Calculated properties

Within r2SCAN, the (112̄0) surface of trigonal Li₂SnN₂ (space group P3̄m1, no. 164) (8.1 Å film) is found to have an ionization potential of 4.4 eV.
Within PBEsol, the (100) surface of tetragonal BeZnSnGeP₄ (space group I4̄, no. 82) (8.1 Å film) is found to have an ionization potential of 5.0 eV.
Within PBE, a (010) film of CaF₂ (about 8 Å thick, with H for the outermost F) is found to have an ionization potential of 5.4 eV.
The (11-20) surface of MgZn3O4 (space group P3m1) (4.9 Å film) was studied in HSE06@PBE, where its ionization potential equals 7.3 eV.
Within HSEsol, a sheet of W4S3O5 (space group Cm) (1 layer) (remark: doubtful) is found to have an ionization potential of 5.8 eV.
Within PBE, the (001) surface of beta-TaNO (space group P2₁/c, no. 14) (10.2 Å film) is found to have an ionization potential of 6.9 eV.
The (110) surface of tetragonal SiO₂ (space group I4̄, no. 82) (6.3 Å film) was studied in PBE, where its ionization potential equals 8.1 eV. Measurements on SiO2 (amorphous) find an ionisation energy of 9.4 eV.
A tin-for-indium substitution (SnIn) in a sheet of BiInS₃ (1 in 7) was studied in LDA (remark: doubtful), where its ionization potential equals 5.5 eV.
A sheet of monoclinic Ga₄Se₃S (space group Cm, no. 8) (1 layer) was studied in r2SCAN+D3(BJ) (remark: doubtful), where its ionization potential equals 6.1 eV.
Within PBE+D3(BJ), a sheet of monoclinic NbOBrI (space group C2, no. 5) (1 layer) is found to have an ionization potential of 5.3 eV.
Within PBEsol, the (112̄0) surface of trigonal KTlBr₂ (space group P3̄m1, no. 164) (4.5 Å film) is found to have an ionization potential of 5.6 eV.
Within WC, the (110) surface of zinc-blende SiGe (space group F4̄3m, no. 216) (9.9 Å film, hydrogen-capped) is found to have an ionization potential of 4.5 eV.
Within PBEsol, the (010) surface of LiAsSe2 (space group Cc) (13.5 Å film) is found to have an ionization potential of 5.2 eV.
Within PBE, the (010) surface of orthorhombic BeCd₂SSe₂ (space group Imm2, no. 44) (18.4 Å film) is found to have an ionization potential of 5.4 eV.
The (10-10) surface of wurtzite GaN (space group P63mc) (5.6 Å film) was studied in LDA, where its ionization potential equals 6.1 eV. In the lab, GaN (P63mc) shows an ionisation energy of 7.5 eV (p-type; sum of electron affinity and band gap).
Within r2SCAN+D3(BJ), a sheet of rhombohedral BiSbSe₃ (space group R3m, no. 160) (1 layer) (remark: doubtful) is found to have an ionization potential of 5.9 eV.
Within optB86b-vdW, the (112̄0) surface of trigonal GaAlNP (space group P3m1, no. 156) (3.5 Å film) is found to have an ionization potential of 5.7 eV.
The (0001) surface of Ni2O3 (space group R-3c) (4.4 Å film) was studied in r2SCAN, where its ionization potential equals 5.6 eV.
A sheet of hexagonal In₂SbI (space group P6₃mc, no. 186) (2 layers) was studied in LDA (remark: doubtful), where its ionization potential equals 4.6 eV.
A sheet of Mo2S3Se was studied in revTPSS (remark: doubtful), where its ionization potential equals 5.6 eV.
Within HSE06, the (112̄0) surface of rhombohedral MgCdSSe (space group R3m, no. 160) (4.2 Å film) is found to have an ionization potential of 6.9 eV.
A sheet of orthorhombic PbBr₂ (space group Cmce, no. 64) (2 layers) was studied in r2SCAN, where its ionization potential equals 7.2 eV.
The (001) surface of sylvite (KCl) (15.6 Å film) was studied in PBEsol, where its ionization potential equals 6.2 eV. Experimentally, KCl (Fm-3m) has an ionisation energy of 8.72 eV (photoelectric threshold).
The (110) surface of zinc-blende GaAs (space group F-43m) (8.2 Å film) was studied in r2SCAN, where its ionization potential equals 5.3 eV. Measurements on it find an ionisation energy of 5.56 eV ((110) face).
Within PBEsol, the (100) surface of TiSiO4 (space group Pmn21) (8.5 Å film) is found to have an ionization potential of 6.3 eV.
The (100) surface of orthorhombic Si₃GeSn₂ (space group Imm2, no. 44) (8.2 Å film, hydrogen-capped) was studied in r2SCAN, where its ionization potential equals 4.6 eV.
The (010) surface of orthorhombic Pb₃S₂Se (space group Immm, no. 71) (6.0 Å film) was studied in PBEsol, where its ionization potential equals 4.4 eV.
Within PBEsol, the (110) surface of cristobalite-like GeSe₂ (space group I4̄2d, no. 122) (14.3 Å film) is found to have an ionization potential of 6.1 eV.
Within r2SCAN, the (112̄0) surface of rhombohedral Mg₅S₄Se (space group R3m, no. 160) (8.1 Å film) is found to have an ionization potential of 6.6 eV.
Within PBEsol, the (010) surface of monoclinic ZnGeN₂ (space group P2₁/c, no. 14) (9.6 Å film) is found to have an ionization potential of 5.9 eV.
Within PBE, the (010) surface of monoclinic YTaO₄ (space group P2₁/c, no. 14) (4.9 Å film) is found to have an ionization potential of 7.6 eV.
Within HSE06, the (010) surface of monoclinic TiSiN₂O (space group Cc, no. 9) (11.6 Å film) is found to have an ionization potential of 6.0 eV.